First-principles data

Within MACE-MPA-0+D3(BJ) (machine-learned potential), Ga$_3$AsP$_2$O$_{12}$ (C2) (+0.8% biaxial strain in the (100) plane) is found to have an average volume per atom of 14 Å³ per atom.
Zn$_3$S$_2$Se (Imm2) (-3% biaxial strain in the (010) plane) was studied in Stillinger-Weber (force field), where its strain energy equals 16.86 meV per atom and its half-trace of the in-plane stress tensor (compression negative) equals -4.554 GPa.
Within PBE+D3(BJ), NbPtS$_4$ (niobium platinum sulfide) (P2/m) (on the lattice of VPtS4) is found to have a mean nearest-neighbor separation of 2.414 Å and a mean distance between the niobium site and the 6 closest atoms of 2.452 Å.
NbTaCo4 (F-43m) was studied in GGA-PBEsol, where its enthalpy of formation equals -0.2 eV atom⁻¹.
Within r²SCAN, GeSc$_2$Se$_2$Te$_2$ (I-4m2) is found to have a density ρ of 5.139 g/cc, a mean nearest-neighbor separation of 2.798 Å, a unit-cell parameter a of 5.667 Å, a cell parameter along the c axis of 11.59 Å and a mean distance between the scandium site and the 6 closest atoms of 2.823 Å.
Within PET-OMat-S (machine-learned potential), ordered Ta$_{0.4}$Nb$_{0.6}$N (P-6m2) (+0.8% biaxial strain in the (0001) plane) is found to have an average volume per atom of 11 Å³ per atom.
Within GGA-PBE, HfMoCN (R3m) (on the lattice of TiMoCN) is found to have an electronic density of states near the Fermi level (within about 0.2 eV) of 0.334 states/eV per atom and an avg. Fermi velocity v$_F$ of 5.965 10⁵ m/s.
Co (Fm-3m) was studied in GGA-PBEsol, where its magnetization M equals 1.6 μB/atom. When it is measured, the saturation moment per atom is 1.751 μB (β).
Within LAK, KNbO3 (Pm-3m) (+1% biaxial strain in the (001) plane) is found to have an average volume per atom of 13 Å³ per atom. As measured, unstrained KNbO3 (P4mm) has a volume of 12.98 Å³/atom (diffraction).
Within GGA-PBE, Gd2CuO4 (I4/mmm) (-1.5% uniaxial strain along [001]) is found to have an average volume per atom of 13 Å³ per atom. When unstrained Gd2CuO4 (I4/mmm) is measured, the volume is 12.75 Å³/atom (diffraction).
Within GGA-PBEsol, GaAlSe3 (Imma) (on the lattice of GaAlS3) is found to have an electronic density of states near the Fermi level (within about 0.2 eV) of 0.157 states/eV per atom.
Si7C6Ge (R3m) (at 2 GPa) was studied in GFN1-xTB (tight binding), where its electronic density of states near the Fermi level (within about 0.4 eV) equals 0.203 states/eV per atom.
Within r²SCAN, CSi$_3$ (P3m1) (+1.2% biaxial strain in the (0001) plane) is found to have an electronic density of states near the Fermi level (within about 0.2 eV) of 0.097 states/eV per atom, a strain energy of 3.454 meV per atom and a half-trace of the in-plane stress tensor (compression negative) of 3.008 GPa.
Within GW (G₀W₀@PBE), NaInS$_2$ (sodium indium sulfide) (R-3m) is found to have a calculated E$_g$ (direct) of 3.161 eV.
Within LDA, InPbS (indium lead sulfide) (R-3m) (remark: without LO-TO splitting) is found to have a highest Γ-point phonon frequency of 301 cm⁻¹.
SrSi$_6$N$_8$ (Imm2) (+1.5% shear strain between [001] and [100]) was studied in PET-OMat-S (machine-learned potential), where its strain energy equals 1.100 meV per atom and its stress in shear equals 1.867 GPa.
Within PET-OMat-S (machine-learned potential), Pb$_3$Zn$_3$TeS$_2$Se$_3$ (P31m) (remark: doubtful: the cell is unstable against strain in DFT) is found to have an elastic stiffness c11 of 52.82 GPa, an elastic stiffness c12 of 22.81 GPa, an elastic stiffness c13 of 18.65 GPa, an elastic stiffness c33 of 46.50 GPa and an elastic stiffness c44 of -8.50 GPa.
Within GGA-PBE, Y$_3$AlN$_4$ (yttrium aluminum nitride) (P-43m) is found to have an average volume per atom of 16 Å³ per atom.
Within revPBE, In$_2$GaTe$_3$ (indium gallium telluride) (P-3m1) is found to have an enthalpy of formation of -0.3 eV atom⁻¹.
ordered AlP$_{0.5}$As$_{0.5}$ (R3m) (+2.4% biaxial strain in the (0001) plane) was studied in GGA-PBEsol, where its low-frequency dielectric constant equals 11.
Within PET-MAD-S 1.6 (machine-learned potential), Si8CGe7 (C2) (+0.75% biaxial strain in the (001) plane) is found to have an average volume per atom of 20 Å³ per atom.
HgZnSSe (R3m) was studied in GGA-PBEsol, where its enthalpy of formation equals -0.4 eV atom⁻¹.
Cd$_2$MgSe$_3$ (cadmium magnesium selenide) (P3m1) was studied in GGA-PBE, where its calculated E$_g$ (direct) equals 1.044 eV.
the Ag-Li compound AgLi (P4/mmm) was studied in RPBE, where its electronic density of states near the Fermi level (within about 0.2 eV) equals 0.298 states/eV per atom and its avg. Fermi velocity v$_F$ equals 9.728 10⁵ m/s.